Computed values

GGA-PBE run on ordered GaP₀.₈Sb₀.₁As₀.₁ (Pm) finished: formation enthalpy = -0.36 eV/atom
r²SCAN+rVV10 run on HfSn2SiO8 (C2) (remark: doubtful: it includes the strain energy of another functional's geometry) finished: formation enthalpy = -2.34 eV/atom
DFT-LDA run on TiGeSi (C2/c) finished: formation enthalpy = -0.54 eV/atom
DFT-LDA run on Pt₃S₂Se₄ (C2/m), two-dimensional (2D) nanosheet, 1-layer (remark: doubtful: it includes the strain energy of another functional's geometry) finished: formation enthalpy = -0.31 eV/atom
GGA-PBE run on GeHfN₂O (Cm) finished: formation enthalpy = -1.31 eV/atom
GGA-PBE run on ordered TaAs₀.₅P₀.₅ (Imm2) finished: formation enthalpy = -0.73 eV/atom
MACE-MPA-0+D3(BJ) (machine-learned potential) run on HfSiO₄ (hafnium(IV) silicate) (F-43m) finished: formation enthalpy = -3.15 eV/atom; vs measured: HfSiO4 (I41/amd): formation enthalpy = -2050 kJ/mol, or -3.542 eV/atom (powder, 298 K, drop solution calorimetry)
optB86b-vdW run on CoCu (P-6m2) (remark: doubtful: it includes the strain energy of another functional's geometry) finished: formation enthalpy = 0.16 eV/atom
GGA-PBEsol run on Sb₃Ga₃P₂As₄ (Cm) finished: formation enthalpy = -0.06 eV/atom
PBE+D3(BJ) run on In3Al2GaSe6 (Cm) finished: formation enthalpy = -0.51 eV/atom
PBE+D3(BJ) run on RuFeCTe (Pmn2₁) finished: formation enthalpy = 0.25 eV/atom
MACE-MPA-0 (machine-learned potential) run on ZrScHg₆ (P-6m2) finished: formation enthalpy = -0.13 eV/atom